Ba5GaSi2 (space group Fmmm), K substituting for Ba (13-fold site), 1 in 20 by PET-OMAD-S (machine-learned potential) => substitutional energy 0.86 eV
GaAlS3 (space group P1), neutral Al vacancy (4-fold site), 30-atom cell by SCAN => calculated width of the largest electronic gap close to E$_F$ 0.819 eV, calculated energy gap between occupied and unoccupied states 0.665 eV
BaMn$_2$Bi$_2$ (space group I4/mmm) by hybrid DFT (HSE06) (remark: not the ground state) => DOS within ~0.2 eV of E$_F$ 0.307 states/eV per atom, spin polarisation in the vicinity of the Fermi level -17.19 %, largest local spin magnetic moment μ$_{spin}$ 4.511 μB [measured: ordered moment 3.83 μB (ThCr2Si2-type, single crystal, for Mn, 4 K, single-crystal neutron diffraction)]
Mg$_2$Ni$_3$In(10$\bar{1}$0) surface (space group P6$_3$/mmc), 8.8 Å film by DFT (PBEsol) => surface formation energy 1.57 J m-2
CaAgF4 (space group I4/mcm) by BEEF-vdW => calculated VBM–CBM gap 0.00 eV
Ra$_2$YMoO$_6$ (space group Fm$\bar{3}$m) by DFT (r2SCAN) => a-axis length 8.475 Å
Hf$_4$Se$_5$Te$_3$ (space group P3m1) by r2SCAN+D3(BJ) => a-axis length 3.824 Å, lattice constant c 25.73 Å
RuNi$_3$Si$_4$ (space group R3), Ge$_\text{Si}$ (next to 6 Ni, 1 Ru and 6 Si), 1 in 16 by hybrid DFT (HSE06) => DOS within ~0.4 eV of E$_F$ 0.218 states/eV per atom
Hf3TaSe8 (space group P-3m1) by r2SCAN+rVV10 => DOS within ~0.4 eV of E$_F$ 0.241 states/eV per atom
AgCuIn$_2$TeS$_3$ (space group Cm) by hybrid DFT (HSE06) (remark: doubtful: it includes the strain energy of another functional's geometry) => energy of mixing ΔE$_{mix}$ (reference states: AgCuIn$_2$S$_4$ and AgCuIn$_2$Te$_4$, both in space group I$\bar{4}$2m) 23.25 meV/atom
haydeeite (MgH$_6$Cu$_3$O$_6$Cl$_2$), neutral V$_\text{Cu}$, 36-atom cell, from the pure elements by DFT (LDA) (remark: doubtful: it includes the strain energy of another functional's geometry) => E$_{form}$ 1.81 eV
NaAuGe (space group Imm2) by DFT (PBEsol) => DOS within ~0.4 eV of E$_F$ 0.285 states/eV per atom
AgCu$_4$In (space group F$\bar{4}$3m), neutral V$_\text{Ag}$, 24-atom cell by rMS-RPBEl => DOS within ~0.4 eV of E$_F$ 0.357 states/eV per atom
D022 TiAl3 (space group I4/mmm) by DFT (r2SCAN) => DOS within ~0.4 eV of E$_F$ 0.420 states/eV per atom
MgZn$_6$Ga$_2$(010) surface (space group Immm), 7.4 Å film by DFT (r2SCAN) => DOS within ~0.2 eV of E$_F$ 0.360 states/eV per atom
LaScAl2 (space group P4/mmm) by MGGAC => DOS within ~0.2 eV of E$_F$ 0.432 states/eV per atom, Fermi velocity averaged over the Fermi surface 4.832 10⁵ m/s
Ca$_6$Pt$_5$Ag, thin (010)-oriented layer, about 7 Å thick ({110} on the underlying cubic axes), with Mg for the outermost Ca by DFT (PBEsol) (remark: doubtful) => WF 4.35 eV
In$_4$AlN$_3$P$_2$ (space group R3m) by r2SCAN+SOC => DOS within ~0.4 eV of E$_F$ 0.072 states/eV per atom
Sn2Si4C3Ge3 (space group Pm), neutral Ge vacancy (site 2 of 3), 24-atom cell, from the pure elements by AM05 (remark: doubtful: it includes the strain energy of another functional's geometry) => E$_{form}$ 0.39 eV
BaWN3 (space group P1), C substituting for N (site 5 of 6), 1 in 18 by hybrid DFT (HSE06) => calculated width of the largest electronic gap close to E$_F$ 1.063 eV, calculated energy gap between occupied and unoccupied states 1.063 eV, net magnetic moment of the simulation cell (spin only) 1 μB, largest local spin magnetic moment μ$_{spin}$ 0.164 μB
Ag$_6$TaNbTe$_8$ (space group P$\bar{4}$m2), Mn$_\text{Ag}$ (site 1 of 3), 1 in 12 by DFT (r2SCAN) => a-axis length 9.086 Å, lattice constant c 6.400 Å, ⟨d⟩ from the doped site to its 4 NNs 2.685 Å, lattice volume change on a per-atom basis -0.607 %
PdIn2 (space group Fddd), (010) surface, 9.8 Å film by hybrid DFT (HSE06) => WF 4.08 eV
BiTe$_2$ (space group C2/m), atomically thin sheet, 2 layers by r2SCAN+rVV10 => ionization potential 4.71 eV
Ir$_2$Zn$_2$B (space group P4/mbm), neutral V$_\text{Zn}$, 40-atom cell by HISS => DOS within ~0.4 eV of E$_F$ 0.257 states/eV per atom